When h-BN (space group P63/mmc) (at 2 GPa) is calculated with rev-vdW-DF2 (remark: without LO-TO splitting), the highest Γ-point phonon frequency is 1348 cm⁻¹. In experiments on BN (hexagonal, P63/mmc) at ambient pressure, the highest zone-centre phonon is 1370 cm⁻¹ (Lorentz oscillator parameters from literature infrared data). When TiHf2Mg (space group P4/mmm, #123) is calculated with MACE-MPA-0 (machine-learned potential) (remark: without LO-TO splitting), the highest Γ-point phonon frequency is 239 cm⁻¹.